rhombohedral ordered Ge0.25Si0.75 [#160], P = 1.5 GPa / DFT-PBE / theoretical lowest direct bandgap 1.095 eV
3R-MoS2 [#160], -1% equibiaxial strain in (0001) / HSE06@PBE / theoretical lowest direct bandgap 2.564 eV
rutile SnO2 [P42/mnm], +2% uniaxial strain along [001] / HSE06@PBE / theoretical lowest direct bandgap 2.581 eV; vs measured: SnO2 (P42/mnm): band gap 3.6 eV (n-type)
tetragonal ordered Cd0.5Zn0.5S [#115], cell parameters taken from CdZnSe2 / PBEsol+D3(BJ) / theoretical lowest direct bandgap 1.050 eV
cubic BN [#216], uniaxially strained by -2.4% along [110] / DFT-PBE / theoretical lowest direct bandgap 8.393 eV; vs measured: BN (hexagonal (layered), P63/mmc): smallest direct gap 6.42 eV (film, 300 K, photocurrent excitation spectroscopy)
trigonal ordered Al0.5In0.5N [#156] / HSEsol / theoretical lowest direct bandgap 1.926 eV; vs measured: Al0.5In0.5N (alloy, wurtzite, P63mc): optical gap 2.56 eV (film, sputtered on sapphire, degenerate n-type 10^20-10^21 cm-3, Burstein-Moss shifted)
trigonal ordered WS0.5Se0.5Te [#156] / GW (G₀W₀@PBE) / theoretical lowest direct bandgap 1.468 eV
tetragonal ordered AlP0.5As0.5 [#115], cell parameters taken from Ga2PAs / B3PW91 / theoretical lowest direct bandgap 2.726 eV
orthorhombic BrSSb [#62], +1.2% equibiaxial strain in (100) / DFT (LDA) / theoretical lowest direct bandgap 1.599 eV; vs measured: unstrained BrSSb (Pnma): band gap 2.2 eV
spinel Ga2O4Zn [#227] / DFT-HSE06 / theoretical lowest direct bandgap 4.532 eV
cubic Cu3AgBr4 (copper silver bromide) [#215], -1% equibiaxial strain in (001) / DFT-PBE / theoretical lowest direct bandgap 0.387 eV
monoclinic ordered In0.5Ga1.5O3 [#8] / WC / theoretical lowest direct bandgap 1.786 eV; vs measured: In0.5Ga1.5O3 (alloy, monoclinic beta-Ga2O3 type (dominant), C2/m): band gap 4.55 eV (film)
monoclinic ordered In0.4Ga0.4Al0.2As [#8], uniaxially strained by +1% along [001] / DFT-PBEsol (remark: doubtful: the gap is so narrow that the bands may be crossed or inverted) / theoretical lowest direct bandgap 0.140 eV
ordered Cd0.5Hg0.5Br2, free-standing 2D crystal, in-plane uniaxial ε = +3.2%, ⊥ shortest lattice translation, other dimensions kept constant / PBE+D3(BJ) / theoretical lowest direct bandgap 2.080 eV
tetragonal ordered Sn0.5Ge0.5O2 [#113] / DFT-HSE06 / theoretical lowest direct bandgap 2.856 eV
defect chalcopyrite Al2HgSe4 [#82], P = 2 GPa / TPSS / theoretical lowest direct bandgap 1.762 eV